DFT results

compound; space group; case; functional; remark; result; observed
Ba₄SbTe₂Cl; I4/mmm, tetragonal; F atom occupying a Cl lattice site, 1-in-5 replacement; r2SCAN; -; "lattice constant a 6.981 Å; lattice constant c 14.04 Å; change in volume per atom 0.409 %"; -
SrZn2P2; P-3m1; Al substituting for Zn, 1 in 12; PBEsol; -; substitution energy 0.17 eV; -
Fe₆AlGa₂B₆; C2/m, monoclinic; -; PBEsol; -; calculated band gap 0.00 eV; -
VSb₃Se₈; R3̄m, rhombohedral; two-dimensional crystal, 1L; LDA; doubtful; spin polarisation near the Fermi level 37.35 %; -
BaPt₂Al₂; P4/nmm, tetragonal; neutral Ba vacancy, 30-atom supercell, referenced to the pure elements; SevenNet-l3i5 (machine-learned potential); -; defect formation energy 2.41 eV; -
W₂Cr (001); I4/mmm, tetragonal; 13.7 Å thick layer; r2SCAN; -; surface energy 4.29 J/m²; -
Ti3AuH3; Pm-3n; neutral C interstitial, 28-atom cell, from the pure elements; PBEsol; -; defect formation energy 2.01 eV; -
ZrTaSi (001); I4/mmm, tetragonal; 7.3 Å thick layer; GAM; doubtful: the k-mesh, or the interpolation on it, may be too coarse; work function 3.00 eV; -
Ca₃VN₃; Cmcm, orthorhombic; -; HSE06; -; "lattice constant a 8.480 Å; lattice constant b 10.32 Å; lattice constant c 5.049 Å; density 3.204 g/cm³; mean distance to the nearest neighbour 2.067 Å; shortest distance between two atoms 1.793 Å"; a = 8.544, b = 10.38, c = 5.064 Å (diffraction, on the paper's own axes)
Ba₂P₇Br; P2₁/m, monoclinic; neutral P vacancy (site 5 of 5), 40 atoms/cell; r2SCAN; -; "calculated widest gap near the Fermi level 0.632 eV; calculated gap between filled and empty levels 0.357 eV"; -
La8As3PSe4; C2; -; r2SCAN; -; energy of formation -2.11 eV per atom; -
Ta₄Mo (001); I4/mmm, tetragonal; 8.2 Å thick layer; LDA; -; work function 3.33 eV; -